Calculated properties

We ran PBEsol, quasi-harmonic to first order on orthorhombic Na3TbCd2Pb2 in Fmm2 and found that its average linear thermal expansion coefficient at 300 K (PBEsol) is 24.9 10⁻⁶/K, its PBEsol Grüneisen parameter γ at 300 K is 1.61 and its PBEsol thermal pressure coefficient at 300 K is 2.56 MPa/K. We ran r2SCAN meta-GGA on orthorhombic MoPt2 in Immm and found that its mass density is 17.81 g/cm^3, its energy above the convex hull of competing phases is -70 meV per atom, its E_coh per atom is 6.05 eV per atom and its electronic DOS g(EF) is 0.60 per eV per atom. We ran r²SCAN+rVV10 on orthorhombic Si(NH2)2 in Cmc21 and found that its calculated Eg is 1.37 eV. When ScCoB4 in Pbam is calculated with a learned potential, quasi-harmonic to first order, on a structure that the potential relaxed and DFT didn't, the mean linear thermal expansivity at 300 K calculated with a machine-learned force field (MLFF) is 6.5 10⁻⁶/K, the mean αL (ML potential, 300–1000 K) is 8.5 10⁻⁶/K, the MLIP-predicted mode-averaged Gruneisen parameter at T = 300 K is 1.41, the constant-volume temperature derivative of pressure at 300 K from a machine-learned force field is 4.29 MPa/K, the a-axis CTE at 300 K (MLIP) is 4.5 10⁻⁶/K and the linear thermal expansivity parallel to b at T = 300 K (machine-learned force field) is 4.7 10⁻⁶/K. We ran r²SCAN+U, harmonic on monoclinic lithium metatitanate and found that its r2SCAN+U frequency of the lowest zone-center optical mode (imaginary reported as negative) is 91 cm⁻¹, its highest zone-centre mode frequency from r²SCAN+U, neglecting LO–TO splitting is 737 cm⁻¹, its lowest phonon frequency at cell-doubling wave vectors (r2SCAN+U, negative if imaginary) is 64 cm⁻¹, its wavenumber of the largest imaginary mode at the r²SCAN+U level (written as negative, 0 if absent) is 0 cm⁻¹, its maximum phonon frequency ω_max calculated with r²SCAN+U is 775 cm⁻¹ and its average phonon frequency (r2SCAN+U) is 387 cm⁻¹. When Mg2Ga2O5 in C2/m is calculated with r2SCAN meta-GGA (remark: or more), the mh* along the heaviest direction is 50 m_0. We ran r2SCAN meta-GGA on monoclinic Li2BAsO4 in Cc and found that its volume is 13.5 Å³ per atom. When KGeI3 in Pnma is calculated with r²SCAN+rVV10, the ΔHf is -0.87 eV per atom. When tetragonal La2RhIn8 in P4/mmm is calculated with r2SCAN meta-GGA, the ΔHf is -0.59 eV per atom. When monoclinic Rb2NbO2(AsO4) in P21/m is calculated with r2SCAN meta-GGA, the calculated minimum direct band gap is 2.92 eV. When InTeCl in Pnnm is calculated with derived from a calculation of effective masses (r²SCAN on HSE06+D3's structure, without spin-orbit coupling), the r2SCAN-calculated average conduction-band effective mass parallel to the layers is 0.23 m_0. We ran PBEsol, harmonic on tetragonal PmTeCl in P4/nmm and found that its highest phonon frequency calculated with PBEsol is 276 cm⁻¹, its most negative imaginary-mode wavenumber calculated with the PBEsol functional (0 if none) is 0 cm⁻¹, its PBEsol frequency of the lowest zone-center optical mode (imaginary given as negative) is 67 cm⁻¹, its average Te vibrational frequency (PBEsol) is 101 cm⁻¹, its 1D u_rms (Te, 298 K, PBEsol) is 0.089 angstrom and its 1D u_rms (Te, 0 K, PBEsol) is 0.038 angstrom. We ran DFT (PBEsol) on tetragonal LaTh2 in P4/nmm and found that its volume is 31.4 Å³ per atom. We ran r2SCAN meta-GGA on monoclinic BaPbP2S6 in Pc and found that its calculated Eg is 2.76 eV. When NbSi2P4H in P63/mmc is calculated with r²SCAN+rVV10, the calculated Eg is 1.66 eV. When Na3PS4 in I-43m is calculated with HSE06 hybrid DFT, the calculated Eg is 3.39 eV. As measured, Na3PS4 (P-421c) has a band gap of 4.05 eV (powder, UV-vis diffuse reflectance). When monoclinic BiSbSe2I2 in P21/m is calculated with HSE06 hybrid DFT, the calculated minimum direct band gap is 2.02 eV. We ran r2SCAN meta-GGA on half-Heusler MgCuSb in F-43m and found that its ΔHf is -0.34 eV per atom. When LiInRh4O8 in F-43m is calculated with r2SCAN meta-GGA, the phonon thermal conductivity κph in the direction where it is highest, from the Boltzmann equation with r2SCAN at 300 K is 29.84 W/(m K), the phonon MFP at 50% of cumulative κL at 300 K from the Boltzmann transport equation with r2SCAN is 121.6 nm, the lattice contribution to the thermal conductivity at 300 K (directional average, single isotope per element, r2SCAN + BTE) is 29.91 W/(m K) and the four-phonon contribution to the total scattering rate of heat-carrying phonons at 300 K (BTE, r2SCAN) is 4 %. When PdAs in P63/mmc is calculated with r2SCAN meta-GGA, the fraction of incident solar radiation absorbed by a flat surface is 28 %, the Q_LSP (−ε′/ε″) at 532 nm is 0.79, the R(532 nm) is 66 %, the T_vis (daylight, 10 nm thick film) is 29 % and the reflectance difference between polarizations at 532 nm is 4 points. When cubic cesium hexabromoselenate in Fm-3m is calculated with DFT-LDA, the TDDFT absorption depth at 30.4 nm is 112.4 nm, the TDDFT absorption depth at 58.4 nm is 14.2 nm, the reflectance at a wavelength of 30.4 nm from time-dependent density functional theory is 0.41 %, the reflectance at a wavelength of 58.4 nm from time-dependent density functional theory is 10.2 % and the ratio of the absorption depth at 30.4 nm to that at 58.4 nm is 7.9. We ran PBEsol, with HSE06's band energies on tetragonal LiMg2AlTe4 in I-4 (carriers: holes) and found that its hole mobility μh along the most favorable axis, calculated with full matrix elements is 46 cm2/V·s, its basal-plane hole mobility (tetragonal, trigonal or hexagonal crystal) is 46 cm2/V·s, its c-axis hole mobility (tetragonal, trigonal or hexagonal crystal) is 40 cm2/V·s, its μ(m*_DOS/m0)^(3/2) for holes is 40 cm2/V·s, its momentum relaxation time τm for holes is 22 fs and its magnitude of the thermoelectric power α for hole doping of 10¹⁸ cm⁻³ within that model is 470 μV/K. When Rb2Nb2OSe5 in P21 is calculated with r²SCAN+rVV10, at 0 K, by one route, the Psp is 27.5 μC/cm². We ran r2SCAN meta-GGA on hexagonal CaMgGa in P-62m and found that its photon-energy span of the hyperbolic band is 0.00 eV, its CIE 1976 a,b chroma is 3, its lightness in CIE L*a*b* colour space is 82, its a* value is 3, its b* value is 0.00 and its minimum principal-axis plasma energy ħω_p,min is 3.31 eV.